Fe2BaP2I2 in Immm, uniaxial [100] strain of +0.5% by PBEsol -> magnetic moment 0.34 μ_B/atom
AgNiF4 in P21/c by PBE+U -> magnetic moment 0.17 μ_B/atom
V7Os6C8 in P6/m by PBE -> magnetic moment 0.00 μ_B/atom
Ni3PtCo3Fe in Pmm2 by PBE -> magnetic moment 1.26 μ_B/atom
nickel monoxide, two-dimensional structure by MS2 -> magnetic moment 0.60 μ_B/atom
NbFeS4 in P2/m by LDA -> magnetic moment 0.14 μ_B/atom
Pb2Ru3La in P6/mmm, P = 3 GPa by vdW-DF2 -> magnetic moment 0.03 μ_B/atom
NiCoSi in Amm2 by PBEsol -> magnetic moment 0.16 μ_B/atom
Ru3CoSi4 in Pm, uniaxial [100] strain of +0.75% by PBE -> magnetic moment 0.06 μ_B/atom
fcc iron in Fm-3m by revPBE (remark: not the ground state) -> magnetic moment 1.33 μ_B/atom; vs experiment: Fe (fcc, Fm-3m): saturation moment per atom = 2.5 μB (film, metastable fcc, epitaxial, high-spin, lattice constant 3.65 A)
Co6TiLiC2 in P4/mmm by r2SCAN -> magnetic moment 0.58 μ_B/atom
perovskite potassium nickel trifluoride by PBEsol+U -> magnetic moment 0.00 μ_B/atom
Ni3FeSi2 in P-3m1, P = 6 GPa by WC -> magnetic moment 0.13 μ_B/atom
Mn5La4As8 in Amm2 by PBE -> magnetic moment 0.17 μ_B/atom
Zn10Ru2Gd in Cmcm by PBE+U -> magnetic moment 0.59 μ_B/atom
double perovskite barium ferromolybdate in Fm-3m by PBE+U -> magnetic moment 0.40 μ_B/atom; vs experiment: saturation moment per atom = 0.372 μB (polycrystal, 10 K, SQUID magnetometry)